{"compound": "tetragonal Li2MnCoAs2", "space_group": "P-4m2, tetragonal", "system": "-1.2% biaxial strain in the (001) plane", "method": "GGA-PBEsol", "net magnetization [Bohr magnetons per atom]": 0.34}
{"compound": "trigonal RbAu3Se2", "space_group": "P-3m1, trigonal", "method": "GLLB-SC", "directionally averaged hole effective mass (harmonic mean) [m0]": 0.482}
{"compound": "HfTi3Si4", "space_group": "Pm", "system": "-3% uniaxial strain along [100]", "method": "GGA-PBEsol", "N(E) within ~0.2 eV of EF [states/eV per atom]": 0.273, "energy relative to the unstrained structure [meV/atom]": 12.80, "uniaxial stress (tension positive) [GPa]": -8.975}
{"compound": "tetragonal ordered Ge0.25Si0.75", "space_group": "P-4m2, tetragonal", "method": "PET-OMat-S (machine-learned potential)", "GH [GPa]": 57.24, "polycrystalline Young's modulus (Hill) [GPa]": 138.6, "C11 [GPa]": 165.4, "C12 [GPa]": 24.17, "C13 [GPa]": 50.95, "C33 [GPa]": 136.6}
{"compound": "tetragonal ordered AlP0.8As0.2", "space_group": "I-4, tetragonal", "method": "GGA-PBEsol", "formation energy [eV atom⁻¹]": -0.54}
{"compound": "trigonal ordered PtS0.75Se1.25", "space_group": "P3m1, trigonal", "system": "-2.4% biaxial strain in the (0001) plane", "method": "r²SCAN+D3(BJ)", "lattice constant a [Å]": 3.569, "c-axis length [Å]": 21.99, "mass density [g/cm^3]": 8.701, "mean nearest-neighbor separation [Å]": 2.446, "shortest Se nearest-neighbour distance [Å]": 2.476, "maximum first-shell bond length around selenium [Å]": 2.486}
{"compound": "Ru4GeSi3", "space_group": "R3", "system": "-1.2% uniaxial strain along [0001]", "method": "r²SCAN", "volume per atom [A^3/atom]": 13.3}
{"compound": "hexagonal YFe3GaBi", "space_group": "P-6m2, hexagonal", "method": "SevenNet-l3i5 (machine-learned potential)", "remark": "not the ground state", "formation energy [eV atom⁻¹]": -0.01}
{"compound": "triclinic ordered Sn0.5Si0.125Ge0.375N", "space_group": "P1, triclinic", "method": "GGA-PBE", "volume per atom [A^3/atom]": 16.8}
{"compound": "orthorhombic ordered CuAl0.5Ga0.5O2", "space_group": "Imm2, orthorhombic", "system": "-0.5% biaxial strain in the (001) plane", "method": "r²SCAN", "CBM effective mass [m0]": 0.58}
{"compound": "rhombohedral Sb2Se2Te", "space_group": "R-3m, rhombohedral", "measured": "Sb2Se2Te (R3m): volume 28.79 Å³/atom (diffraction)", "method": "rVV10", "volume per atom [A^3/atom]": 30.1}
{"compound": "trigonal SnSi5", "space_group": "P3m1, trigonal", "method": "GGA-PBE", "volume per atom [A^3/atom]": 22.7}
{"compound": "PbSb2Te4", "system": "two-dimensional crystal", "method": "GGA-PBEsol", "average in-plane Young's modulus of the sheet [N/m]": 76.54}
{"compound": "trigonal HfGeSi2Se8", "space_group": "P3m1, trigonal", "method": "r²SCAN", "volume per atom [A^3/atom]": 49.0}
{"compound": "tetragonal ordered Nb0.5Ta0.5CrN", "space_group": "P4mm, tetragonal", "system": "on the lattice of NbWCr2N2", "method": "GGA-PBE", "direction-averaged Drude plasma frequency [eV]": 5.741, "ħω_p,ab [eV]": 6.847, "ωp ∥ c [eV]": 2.259, "ρ0λ averaged over transport directions [10⁻¹⁶ Ω m²]": 9.995, "product of resistivity and electron mean free path in the ab plane [10⁻¹⁶ Ω m²]": 7.182, "ρλ along the c-axis [10⁻¹⁶ Ω m²]": 46.19}
{"compound": "trigonal PdMoTe4", "space_group": "P-3m1, trigonal", "system": "on the lattice of PtMoTe4", "method": "WC", "theoretical band gap [eV]": 0.00}
{"compound": "rhombohedral Be3MnAu3Hg", "space_group": "R3, rhombohedral", "system": "+3% biaxial strain in the (0001) plane", "method": "PET-OMat-S (machine-learned potential)", "volume per atom [A^3/atom]": 15.1}
{"compound": "rhombohedral Hf5Al2C3", "space_group": "R-3m, rhombohedral", "method": "PET-OMAD-S (machine-learned potential)", "remark": "without LO-TO splitting", "highest optical phonon frequency at Γ [cm-1]": 604}
{"compound": "CdCl2", "space_group": "R-3m", "measured": "volume 24.94 Å³/atom (diffraction)", "method": "PET-OMat-S+D3(BJ) (machine-learned potential)", "volume per atom [A^3/atom]": 25.2}
{"compound": "orthorhombic Ba2ZnAsBi", "space_group": "Ima2, orthorhombic", "system": "+0.8% uniaxial strain along [100]", "method": "GGA-PBE", "lattice constant a [Å]": 6.985, "b [Å]": 7.150, "c-axis length [Å]": 14.03, "mass density [g/cm^3]": 5.912, "mean nearest-neighbor separation [Å]": 2.973, "shortest Bi nearest-neighbour distance [Å]": 2.911}
{"compound": "rhombohedral Pb2CGe", "space_group": "R3m, rhombohedral", "method": "DFT-LDA", "electronic DOS g(EF) [states/eV per atom]": 0.259}
{"compound": "tetragonal Ba2VNbO6", "space_group": "P4/mmm, tetragonal", "method": "GGA-PBE", "net magnetization [Bohr magnetons per atom]": 0.16}
{"compound": "PbSi3C2Ge2", "space_group": "P3m1", "method": "DFT-LDA", "volume per atom [A^3/atom]": 17.4}
{"compound": "monoclinic SnSi6Ge7", "space_group": "C2, monoclinic", "method": "PET-OMat-S (machine-learned potential)", "formation energy [eV atom⁻¹]": 0.04}